Simulation summary

[PET-MAD-S 1.6 (machine-learned potential)] rhombohedral AsGaPTl (space group R3m): stiffness matrix element C44 = 26.48 GPa, Poisson's ratio from the Hill-averaged bulk and shear moduli = 0.287, polycrystalline longitudinal elastic wave velocity v_l = 3.978 km/s, polycrystalline transverse sound velocity = 2.172 km/s, θ_D from the mean sound velocity = 246.0 K
[SCAN] rhombohedral BiCa2NbO6 (space group R-3) (remark: doubtful): electron effective mass m* = 0.89 mₑ
[PBE0] tetragonal BaBiFMg (space group P4/nmm), under biaxial strain of +2% in the (001) plane, other dimensions fixed: theoretical bandgap = 2.2 eV; vs observed: unstrained BaBiFMg (LaOAgS-type (1111) tetragonal, P4/nmm): band gap 0.9 eV (powder, diffuse reflectance)
[MACE-MPA-0 (machine-learned potential)] CaAg3Ga2 (space group Cmmm): compression modulus = 60 GPa
[HSE06] tetragonal Ge2HfNb2Ti (space group I4mm): theoretical bandgap = 0.0 eV
[PBEsol] hexagonal RhRu2 (space group P-6m2): cell volume per atom = 13 Å³/atom
[SG4] orthorhombic Pt3W (space group Pmmm): cell volume per atom = 15 Å³/atom
[r2SCAN] R-niobia, -2% uniaxial deformation along [001]: ε(0) = 35; vs observed: unstrained Nb2O5 (amorphous): static permittivity 41.4 (ac value)
[rVV10] triclinic C4F12P2 (space group P-1): lowest Γ-point phonon frequency excluding acoustic modes (imaginary reported as negative) = 24.82 cm⁻¹
[MACE-MPA-0 (machine-learned potential)] hexagonal CuNiTa (space group P-6m2): stiffness matrix element C44 = 54.78 GPa, Poisson's ratio from the Hill-averaged bulk and shear moduli = 0.328, polycrystalline longitudinal elastic wave velocity v_l = 4.795 km/s, polycrystalline transverse sound velocity = 2.427 km/s, θ_D from the mean sound velocity = 339.4 K
[PBEsol+D3(BJ)] tetragonal CaMgO4Sr2 (space group I-4m2): cell volume per atom = 14 Å³/atom
[PBEsol] tetragonal Hg3SeTe2 (space group I-4m2), -0.75% uniaxial deformation along [100] (remark: without LO-TO splitting): ω_max(Γ) = 149 cm⁻¹
[WC] orthorhombic PbSe2Sn3Te2 (space group Fmm2): theoretical bandgap = 0.0 eV
[PET-MAD-S 1.6 (machine-learned potential)] C11b PdTi2, biaxial ε_∥ = -0.75%, (110) plane: lowest Γ-point phonon frequency excluding acoustic modes (imaginary reported as negative) = 163.3 cm⁻¹
[r²SCANh] trigonal Cl6InPbSc (space group P312): theoretical direct gap E_g,dir = 4.005 eV
[PET-OMat-S+D3(BJ) (machine-learned potential)] tetragonal AlGaSrTe4 (space group P4/nbm): lowest Γ-point phonon frequency excluding acoustic modes (imaginary reported as negative) = 35.45 cm⁻¹
[r²SCAN+D3(BJ)] trigonal Hf2Se4Te2V (space group P3m1): net magnetization = 0.1 μB per atom
[PBEsol] cubic BaCd4La (space group F-43m): ΔH_f = -0.3 eV/atom
[HSE06] chalcopyrite-type ZGP: crystallographic density D_x = 4.125 g/cm^3, mean nearest-neighbour distance = 2.344 Å, a-axis length = 5.474 Å, lattice parameter c = 10.74 Å, average P-site bond length (4 nearest neighbors) = 2.356 Å; vs observed: density 4.17 g/cm³ (chalcopyrite), a = 5.46, c = 10.76 Å (chalcopyrite)
[PBEsol] tetragonal AlHfPd2Sr (space group I-4m2): product of resistivity and electron mean free path along the c direction = 16.78 10⁻¹⁶ Ω m²
[PET-OMat-S (machine-learned potential)] monoclinic AuGa2Mg4Pt3 (space group C2): ΔH_f = -0.7 eV/atom
[rVV10] rhombohedral Ag2Cl6Zr (space group R-3), biaxial ε_∥ = +2%, (0001) plane (remark: without LO-TO splitting): ω_max(Γ) = 310 cm⁻¹
[PET-OMAD-S (machine-learned potential)] ZrNb4 (space group R-3m): cell volume per atom = 18 Å³/atom
[r2SCAN] rhombohedral Ge3SnTe4 (space group R3m): cell volume per atom = 30 Å³/atom